compound & space group & method & remark & highest-frequency Γ mode without LO–TO splitting [cm^-1] & lab value \\
\hline
cubic Cu$_3$O$_6$W & Pa$\bar{3}$ & DFT (r2SCAN) & without LO-TO splitting & 864 & - \\
wurtzite manganese(II) oxide & - & r²SCAN+U & without LO-TO splitting & 493 & MnO (rock salt, paramagnetic, Fm-3m): highest zone-centre phonon = 267.8 cm⁻¹ (single crystal, 300 K, inelastic neutron scattering) \\
orthorhombic Ba$_2$Fe$_4$O$_{11}$Sr$_2$ & Cmmm & r²SCAN+U & without LO-TO splitting & 575 & - \\
TlTeF5 & Pnma & r²SCAN+rVV10 & without LO-TO splitting & 596 & - \\
rhombohedral O$_6$Ta$_3$Ti & R$\bar{3}$ & r²SCAN+U & without LO-TO splitting & 730 & - \\
tetragonal Pd$_4$Sb$_4$Zr$_3$ & I$\bar{4}$2m & DFT (r2SCAN) & without LO-TO splitting & 219 & - \\
orthorhombic Cu$_2$O$_5$Sr$_3$ & Immm & PBEsol+U & without LO-TO splitting & 525 & - \\
α-triniobium octabromide & - & r²SCAN+rVV10 & without LO-TO splitting & 308 & Nb3Br8 (R-3m): highest zone-centre phonon = 310 cm⁻¹ (300 K, polarized Raman scattering) \\
tetragonal Bi$_2$Ca$_4$S & I4/mmm & r²SCAN+rVV10 & has imaginary modes; without LO-TO splitting & 422 & - \\
monoclinic Ge$_2$O$_6$Sn & C2/c & DFT (r2SCAN) & without LO-TO splitting & 983 & - \\
tetragonal O$_6$TiZr$_2$ & P4$_2$/mnm & DFT (r2SCAN) & without LO-TO splitting & 790 & - \\
monoclinic Na$_2$Se$_3$Zr & C2/m & DFT (r2SCAN) & without LO-TO splitting & 241 & - \\
BaAl2O(BO3)2 & R32 & DFT (r2SCAN) & without LO-TO splitting & 1294 & - \\
GeV4Te4S4 & F-43m & DFT (r2SCAN) & without LO-TO splitting & 408 & - \\
MgMn3CrO8 & Cm & r²SCAN+U & without LO-TO splitting & 672 & - \\
anti-Ruddlesden-Popper OSb$_2$Sr$_4$ & I4/mmm & r²SCAN+rVV10 & has imaginary modes; without LO-TO splitting & 308 & - \\